Simulation summary

Within WC, half-Heusler titanium nickel stannide (F-43m) is found to have an orientationally averaged effective hole mass (harmonic average) of 0.921 m₀.
HgF2 (Fm-3m) (at 1.5 GPa) was studied in PBE+SOC, where its orientationally averaged effective hole mass (harmonic average) equals 2.235 m₀.
Within PBE+D3(BJ), ZnO (zinc(II) oxide) (F-43m) (-1.2% uniaxial strain along [110]) is found to have an orientationally averaged effective hole mass (harmonic average) of 0.353 m₀, a strain energy of 0.642 meV/atom and a stress along the uniaxial loading direction (positive for tension) of -1.304 GPa. In the lab, unstrained ZnO (wurtzite, P63mc) shows a hole mass of 0.58 m_e.
Within revPBE, zinc-blende aluminium arsenide (F-43m) (at 0.5 GPa) is found to have an orientationally averaged effective hole mass (harmonic average) of 0.243 m₀.
Within LDA, Al2BP3 (I-4m2) (+0.5% uniaxial strain along [100]) is found to have an orientationally averaged effective hole mass (harmonic average) of 0.335 m₀.
Within revPBE, cubic perovskite HgCsF3 (remark: doubtful) is found to have an orientationally averaged effective hole mass (harmonic average) of 0.967 m₀.
antifluorite dilithium selenide (at 3 GPa) was studied in PBEsol, where its orientationally averaged effective hole mass (harmonic average) equals 0.536 m₀, its shear modulus (VRH average) equals 29.87 GPa, its VRH-averaged elastic modulus E equals 73.91 GPa, its elastic stiffness constant C11 equals 81.48 GPa and its elastic stiffness constant C12 equals 29.54 GPa.
Within AM05, zinc-blende beryllium selenide (F-43m) is found to have an orientationally averaged effective hole mass (harmonic average) of 0.355 m₀.
HfZrO4 (I4_1/a) was studied in PBEsol (remark: doubtful), where its orientationally averaged effective hole mass (harmonic average) equals 1.604 m₀.
Within PBEsol, rutile stannic oxide (P4_2/mnm) (-1% biaxial strain in the (001) plane) is found to have an orientationally averaged effective hole mass (harmonic average) of 1.374 m₀, a shear modulus (VRH average) of 88.81 GPa, a VRH-averaged elastic modulus E of 232.9 GPa, an elastic stiffness constant C11 of 244.0 GPa and an elastic stiffness constant C12 of 181.4 GPa. When unstrained SnO2 (P42/mnm) is measured, the shear modulus is 101.8 GPa (single crystal, average of measured elastic constants), the Young's modulus is 230 GPa (typical, dense ceramic) and the C11 is 261.7 GPa (single crystal). When unstrained SnO2 (cassiterite (rutile structure), P42/mnm) is measured, the C12 is 177.2 GPa (298 K).
Within SCAN, clausthalite (lead(II) selenide) (+1.5% uniaxial strain along [001]) is found to have an orientationally averaged effective hole mass (harmonic average) of 0.129 m₀, a strain energy of 2.608 meV/atom and a stress along the uniaxial loading direction (positive for tension) of 1.811 GPa. As measured, unstrained PbSe (Fm-3m) has a hole mass of 0.34 m_e (300 K).
Within PBEsol, NbLaS4 (C2/c) (remark: doubtful) is found to have an orientationally averaged effective hole mass (harmonic average) of 0.393 m₀.
Within r2SCAN+SOC, Al2ScN3 (P3m1) is found to have an orientationally averaged effective hole mass (harmonic average) of 1.780 m₀.
antifluorite disodium selenide (at 2 GPa) was studied in LDA (remark: doubtful), where its orientationally averaged effective hole mass (harmonic average) equals 0.701 m₀.
Within PBEsol, Ag3KBr4 (Pm-3m) is found to have an orientationally averaged effective hole mass (harmonic average) of 0.625 m₀, a shear modulus (VRH average) of 10.76 GPa, a VRH-averaged elastic modulus E of 29.54 GPa, a maximum zone-centre vibrational frequency of the computational cell of 235.4 cm-1, a ν_VRH of 0.372 and a polycrystalline longitudinal sound velocity of 3.066 km/s.
BeHgS2 (R3m) was studied in LDA, where its orientationally averaged effective hole mass (harmonic average) equals 0.313 m₀, its shear modulus (VRH average) equals 30.07 GPa, its VRH-averaged elastic modulus E equals 79.65 GPa, its elastic stiffness constant C11 equals 100.6 GPa and its elastic stiffness constant C12 equals 46.48 GPa.
Within GLLB-SC, rock-salt BaO (Fm-3m) is found to have an orientationally averaged effective hole mass (harmonic average) of 1.041 m₀.
KTaO3 (potassium tantalum oxide) (Pm-3m) (-1.2% biaxial strain in the (001) plane) was studied in WC (remark: doubtful), where its orientationally averaged effective hole mass (harmonic average) equals 1.441 m₀.
Within PBEsol+D3, elpasolite caesium silver antimony chloride (+3.6% biaxial strain in the (111) plane) is found to have an orientationally averaged effective hole mass (harmonic average) of 0.427 m₀.
delafossite CuGaO2 (R-3m) (+3.6% uniaxial strain along [0001]) was studied in LDA (remark: doubtful), where its orientationally averaged effective hole mass (harmonic average) equals 0.968 m₀.
ZnCdS2 (P-4m2) was studied in PBE, where its orientationally averaged effective hole mass (harmonic average) equals 0.337 m₀.
ZnMg3O4 (Pm-3m) (-3% biaxial strain in the (001) plane) was studied in PBEsol (remark: doubtful), where its orientationally averaged effective hole mass (harmonic average) equals 0.838 m₀.
Within PBE, YGa2N3 (P3m1) is found to have an orientationally averaged effective hole mass (harmonic average) of 1.054 m₀.
rutile magnesium difluoride (P4_2/mnm) was studied in GLLB-SC, where its orientationally averaged effective hole mass (harmonic average) equals 2.520 m₀.
Within PBE+D3, LiInO2 (lithium indate) (I4_1/amd) (remark: doubtful) is found to have an orientationally averaged effective hole mass (harmonic average) of 1.387 m₀.
Within mBJ, T2-MgAl2C2 (P-3m1) (+2% uniaxial strain along [11-20]) (remark: doubtful) is found to have an orientationally averaged effective hole mass (harmonic average) of 0.652 m₀.
Within PBEsol, zinc-blende gallium(III) nitride (F-43m) is found to have an orientationally averaged effective hole mass (harmonic average) of 0.353 m₀ and a maximum zone-centre vibrational frequency of the computational cell of 668.7 cm-1. When GaN (hexagonal, P63mc) is measured, the hole mass is 0.8 m_e (300 K).
Within PBEsol+D3, MgZnO2 (P3m1) (remark: doubtful) is found to have an orientationally averaged effective hole mass (harmonic average) of 0.755 m₀.
w-BN (P63mc) (+2.25% shear strain between [11-20] and [0001]) was studied in SCAN, where its orientationally averaged effective hole mass (harmonic average) equals 0.660 m₀, its strain energy equals 3.270 meV/atom and its τ equals 8.027 GPa.
antifluorite dilithium telluride (-1.2% uniaxial strain along [111]) was studied in PBE, where its orientationally averaged effective hole mass (harmonic average) equals 0.470 m₀, its strain energy equals 0.592 meV/atom and its stress along the uniaxial loading direction (positive for tension) equals -0.604 GPa.
Within PBEsol, half-Heusler NiScSb (+0.5% biaxial strain in the (111) plane) (remark: doubtful: the gap is so narrow that the bands may be inverted) is found to have an orientationally averaged effective hole mass (harmonic average) of 0.359 m₀.
Within LAK, GeSSe (P3m1) (remark: doubtful) is found to have an orientationally averaged effective hole mass (harmonic average) of 0.554 m₀.